| Formula | Symmetry | System | lab value | Functional | Remark | Result |
|---|---|---|---|---|---|---|
| LuNaSSe | I4_1md | neutral S monovacancy, 32-atom simulation cell, with respect to the elemental phases | - | PBE+D3 | doubtful: it includes the strain energy of another functional's geometry | energy of formation 4.93 eV |
| AlNi | C2/m | - | - | PBE | - | DOS near E_F (about ±0.4 eV) 0.441 states/eV per atom; unscreened plasma energy averaged over polarisation directions 5.608 eV; direction-averaged ρλ 9.456 10⁻¹⁶ Ω m²; alloy formation energy referenced to the Fm-3m phases of aluminum and nickel -477.0 meV per atom |
| Hf2ZrSnS8 | P2/m | Ti replacing Hf (site 2 of 2), 1 of 4 replaced | - | PBEsol | - | calculated E_LUMO − E_HOMO 0.000 eV |
| MnP | Pnma | - | ordered moment 1.29 μB (for Mn) | PBEsol | - | DOS near E_F (about ±0.2 eV) 0.612 states/eV per atom; spin polarization near the Fermi level -26.26 %; largest local magnetic moment (spin contribution) 1.308 μ_B |
| Rb2KB2Ta3O12 | Amm2 | - | - | LDA | doubtful: it includes the strain energy of another functional's geometry | mixing energy relative to K3B2Ta3O12 and Rb3B2Ta3O12 in the P-62m structure 0.375 meV per atom |
| ThB2C | R-3m | - | - | PBEsol | - | DOS near E_F (about ±0.4 eV) 0.235 states/eV per atom |
| Mn3Pd3SiGe2 | P-62m | - | - | PBE | - | magnetization M 1.04 μB per atom |
| Ga2TeSe | R3m | sheet, 3 layers | GaTe0.5Se0.5 (alloy, monoclinic, C2/m): band gap 1.8 eV (nanostructure, photoluminescence) | HSE06@PBE | - | calculated band-gap energy 1.18 eV |
| rhombohedral Sb | R-3m | - | - | optB88-vdW | doubtful | DOS near E_F (about ±0.2 eV) 0.057 states/eV per atom |
| NaLaO2 | R-3m | (11-20)-oriented surface, 7.2 Å thick film | - | PET-OMat-S (machine-learned potential) | - | specific surface energy 0.88 J/m2 |
| GaAl4PAs4 | R3m | Se substituting for As (site 2 of 4), 1 in 16 | - | PBE | - | a 4.032 angstrom; unit cell dimension c 49.09 angstrom; mean dopant-site bond length (CN = 4) 2.580 angstrom; relative change in mean atomic volume 0.246 % |
| Zn6S2Se3Te | P3m1 | neutral Se monovacancy (site 1 of 3), 36-atom host supercell | - | r2SCAN | - | average outward displacement of the defect's nearest neighbors -0.320 angstrom; largest displacement of a host atom 0.645 angstrom |
| Sc2Ni2Sn | P4/mbm | (100)-oriented surface, 7.0 Å thick film | - | LDA | - | specific surface energy 1.78 J/m2 |
| WMoN2 | Pmc21 | Ti substituting for Mo, 1 in 8 | - | r2SCAN | - | energy of substitution -2.50 eV |
| hexagonal Laves phase CaMg2 | - | (10-10)-oriented surface, 5.4 Å thick film | - | r2SCAN | - | DOS near E_F (about ±0.2 eV) 0.763 states/eV per atom |
| W | Im-3m | (111)-oriented surface, 4.6 Å thick film | work function 4.47 eV ((111) face) | PBE | - | E_vac − E_F 3.98 eV |
| E-phase TiNiSi | - | (010)-oriented surface, 5.4 Å thick film | - | PBEsol | - | mean nearest-neighbor separation 2.343 angstrom; slab thickness d between the centres of the outermost atoms 3.967 angstrom; closest atom–atom distance 2.249 angstrom |
| Cs2SbCl6 | I41/amd | neutral Cl vacancy (site 3 of 4), 36-atom cell, from the pure elements | - | PBE | doubtful: it includes the strain energy of another functional's geometry | energy of formation 0.83 eV |
| cuprite (Cu2O) | - | (111)-oriented surface, 9.9 Å thick film | Cu2O (cuprite, Pn-3m): electron affinity 3.1 eV (300 K, approximate) | LDA | - | electron affinity χ 4.75 eV |
| rocksalt LaAs | Fm-3m | Sr replacing La, 1 of 27 replaced | - | r2SCAN | doubtful: it includes the strain energy of another functional's geometry | energy of substitution 1.53 eV |
| MnBi2Te4 | R-3m | 2D slab, layer count 2 | - | LDA (VWN) | - | magnetization M 0.71 μB per atom |
| CoSbS | P2_13 | neutral Sb monovacancy, 24-atom simulation cell, with respect to the elemental phases | - | RPBE | doubtful: it includes the strain energy of another functional's geometry | energy of formation 1.87 eV |
| HfWN2 | P-6m2 | (11-20) surface, 4.4 Å film | - | vdW-DF-cx | doubtful: it includes the strain energy of another functional's geometry | specific surface energy 3.13 J/m2 |
| Sn3S4Se2 | Cm | - | - | PET-OMat-S+D3(BJ) (machine-learned potential) | - | lowest optical-branch frequency at the BZ center (negative for an imaginary mode) 57.20 cm-1 |
| GeSi2C2Sn | P3m1 | (11-20) surface, 5.2 Å film | - | PBEsol | - | mean nearest-neighbor separation 1.969 angstrom; slab thickness d between the centres of the outermost atoms 4.836 angstrom; closest atom–atom distance 1.655 angstrom |
| ordered Sn0.25Si0.25Ge0.5 | P1 | - | - | rev-vdW-DF2 | - | calculated E_LUMO − E_HOMO 0.142 eV |
| MgY2NiCu | Cmmm | - | - | PET-OMat-S (machine-learned potential) | - | bulk elastic modulus 63 GPa |
| L12 Pt3Zn | Pm-3m | (111) surface, 8.9 Å film | - | PBEsol | - | mean nearest-neighbor separation 2.701 angstrom; slab thickness d between the centres of the outermost atoms 6.810 angstrom; closest atom–atom distance 2.691 angstrom |
| FeSc2S4 | Fd-3m | - | - | PBE | doubtful | DOS near E_F (about ±0.4 eV) 0.449 states/eV per atom; spin polarization near the Fermi level -96.90 % |
| Li2NbBiO6 | R3 | neutral Li-on-Nb antisite, 40-atom cell | - | PBEsol | - | calculated largest gap near E_F 0.773 eV; calculated E_LUMO − E_HOMO 0.000 eV |
| rutile IrO2 | - | - | - | PBE | - | DOS near E_F (about ±0.4 eV) 0.468 states/eV per atom |
| Pb2CdAs2 | Cmc21 | (100) surface, 9.0 Å film | - | PBEsol | doubtful: it includes the strain energy of another functional's geometry | specific surface energy 0.54 J/m2 |